How well do first-principles methods describe CoN2 (Pnnm)?

Bulk modulus. In the lab it is 216 GPa (in situ high-pressure X-ray diffraction). Calculations give 274 GPa with r2SCAN.